{"compound": "monoclinic HfSn2S4Se2", "space_group": "Cm", "method": "HSE06+D3", "calculated band-gap energy [eV]": 1.23}
{"compound": "monoclinic CO2", "space_group": "C2/m", "method": "SevenNet-0 (machine-learned potential)", "cell volume per atom [A^3/atom]": 10.5, "lab value": "CO2 (Pa-3): volume 14.82 Å³/atom (150 K, diffraction)"}
{"compound": "triclinic C16H10HgN4O2", "space_group": "P-1", "system": "at 1 GPa", "method": "PET-OMat-S+D3(BJ) (machine-learned potential)", "cell volume per atom [A^3/atom]": 9.7, "lab value": "C16H10HgN4O2 (P-1) at ambient pressure: volume 10.44 Å³/atom (85 K, diffraction)"}
{"compound": "tetragonal Hf2Si", "space_group": "I4/mcm", "method": "r2SCAN", "elastic stiffness constant C33 [GPa]": 285.7, "elastic stiffness constant C44 [GPa]": 129.3, "ν (Hill average)": 0.203, "polycrystalline longitudinal elastic wave velocity vl [km s⁻¹]": 5.049, "vt (polycrystal) [km s⁻¹]": 3.082, "Debye temperature (elastic) [K]": 382.9}
{"compound": "orthorhombic CaEuFe4Si4", "space_group": "Cmmm", "method": "r2SCAN", "remark": "doubtful: it relaxed to a cell whose proportions differ from the given one's by over 8%", "net magnetic moment μ [μB per atom]": 1.52}
{"compound": "trigonal Hf4SnS3Se7", "space_group": "P3m1", "system": "-0.8% strain applied along the [1-100] axis", "method": "rev-vdW-DF2", "strain energy per atom [meV per atom]": 0.598, "uniaxial stress (+ tensile, − compressive) [GPa]": -0.923}
{"compound": "tetragonal CoRu2Ni3Si6", "space_group": "P4mm", "method": "HSE06", "remark": "doubtful: it includes the strain energy of another functional's geometry", "formation energy per atom [eV atom⁻¹]": -0.50}
{"compound": "SrPb2Hf3O9", "space_group": "Cmmm", "method": "HSE06", "cell volume per atom [A^3/atom]": 13.9}
{"compound": "orthorhombic CN6O", "space_group": "Pnma", "system": "(001) in-plane biaxial strain of +0.75%", "method": "LDA", "calculated band-gap energy [eV]": 3.43}
{"compound": "monoclinic Hf2Co3Ni4", "space_group": "C2/m", "method": "LDA", "remark": "doubtful: it includes the strain energy of another functional's geometry", "formation energy per atom [eV atom⁻¹]": -0.45}
{"compound": "monoclinic Cu4NiSn", "space_group": "C2", "system": "cell parameters taken from Cu4AuSn", "method": "HSE12s", "calculated band-gap energy [eV]": 0.00}
{"compound": "tetragonal Sc2O", "space_group": "I41/amd", "method": "r2SCAN", "a-axis length [Å]": 4.382, "c lattice constant [Å]": 9.768, "D_calc [g/cm^3]": 3.751, "average nearest-neighbour interatomic distance [Å]": 2.197}
{"compound": "Ta3CrAl2C2", "space_group": "P3m1", "system": "+1% biaxial strain in the (0001) plane", "method": "SOGGA", "cell volume per atom [A^3/atom]": 13.5}
{"compound": "tetragonal ordered CdS0.5Te0.5", "space_group": "P4/mmm", "method": "LDA", "D(E) averaged from about 0.2 eV below to about 0.2 eV above EF [states/eV per atom]": 0.266, "mean carrier speed at the Fermi energy [10⁵ m/s]": 5.346}
{"compound": "orthorhombic Y3TaO7", "space_group": "Cmcm", "system": "(010) in-plane biaxial strain of -2%", "method": "r2SCAN", "remark": "doubtful", "electron band mass [m₀]": 1.02}
{"compound": "orthorhombic ordered Mg0.25Hg0.25Zn0.5Te", "space_group": "Fmm2", "method": "PBE0", "calculated band-gap energy [eV]": 2.43}